DFT results

tetragonal V3As2 (P4/m, #83) by SevenNet-l3i5 (machine-learned potential) -> volume 14.7 Å³ per atom [observed: volume 14.78 Å³/atom (diffraction)]
monoclinic InAl3P2SbAs (Cm, #8), +2% biaxial strain in the (100) plane by PBEsol -> mean electron effective mass 0.12 electron masses
rhombohedral nickel titanate (NiTiO3) (R32, #155), R32 order with 88% unlike pairs by r2SCAN (remark: not the ground state; doubtful) -> hole mass (harmonic mean over directions) 4.181 m_e
cubic Mn2Co21B6 (Fm-3m, #225), +0.75% biaxial strain in the (001) plane by PET-OMat-S (machine-learned potential) -> volume 9.7 Å³ per atom
InGa5BAs7 (R3m) by PET-OMAD-S (machine-learned potential) -> lowest optical phonon at the zone centre (negative if imaginary) 29.82 cm⁻¹
monoclinic Li2CdSiS2Se2 (Cc, #9), +0.75% biaxial strain in the (001) plane by r2SCAN -> volume 22.4 Å³ per atom
AuCu2InSn4 (P-3m1) by HSE06 -> volume 22.3 Å³ per atom
trigonal IrNi3Cu6Al2 (P3m1, #156) by PET-OMat-S (machine-learned potential) (remark: without LO-TO splitting) -> highest zone-center phonon frequency 311 cm⁻¹